Fe3Ge (space group Fm-3m), +1.5% uniaxial strain along [111] by DFT-PBEsol → V/N 11 Å³ per atom [experimental value: unstrained Fe3Ge (P63/mmc): volume 12.21 Å³/atom (diffraction)]
niobium tin germanide Nb2Sn3Ge (space group Fdd2), uniaxial strain ε = -1.2% along [001] by PET-MAD-S 1.6 (machine-learned potential) → V/N 21 Å³ per atom
2H-barium nickel trioxide (space group P63/mmc), biaxial ε∥ = -2%, (11-20) plane by hybrid DFT (HSE06) → V/N 13 Å³ per atom [experimental value: unstrained BaNiO3 (P63/mmc): volume 13.20 Å³/atom (diffraction)]
BiInF6 (space group R-3) by DFT-PBEsol (remark: doubtful: it relaxed to a cell whose proportions differ from the given one's by over 8%) → V/N 18 Å³ per atom
Mn-Ni compound MnNi10 (space group C2/m), uniaxial strain ε = +1.2% along [010] by MEAM (force field) → V/N 11 Å³ per atom
CdZn3Se4 (space group P-4m2) by Stillinger-Weber (force field) → V/N 24 Å³ per atom
InGaAsSb (space group P4/mmm) by HSE12 → V/N 23 Å³ per atom
Cs2Na2Mg4Sb3As (space group I4mm) by HISS → V/N 33 Å³ per atom
Y3Ir (space group Cmcm), at 6 GPa by DFT-PBEsol → V/N 24 Å³ per atom
Ti-Ni-Au compound TiNi4Au (space group F-43m), at 10 GPa by optB88-vdW → V/N 12 Å³ per atom
C30H32N2O2 (space group P-1), at 3 GPa by rVV10 (remark: doubtful: the cell isn't fully relaxed) → V/N 7 Å³ per atom [experimental value: C30H32N2O2 (P-1) at ambient pressure: volume 9.14 Å³/atom (293 K, diffraction)]
RbBrF2 (space group R-3m) by SOGGA → V/N 27 Å³ per atom
V-Pd compound V5Pd (space group P4/mmm) by DFT (r2SCAN) → V/N 14 Å³ per atom
barium chromium nitride Ba3CrN3 (space group Cmcm) by DFT-PBEsol → V/N 20 Å³ per atom
lead cadmium sulfide Pb3Cd2S5 (space group I4/mmm) by hybrid DFT (HSE06) → V/N 24 Å³ per atom
SnS (stannous sulfide) (space group P21/m) by DFT (LDA) → V/N 22 Å³ per atom [experimental value: SnS (Pnma): volume 24.54 Å³/atom (diffraction)]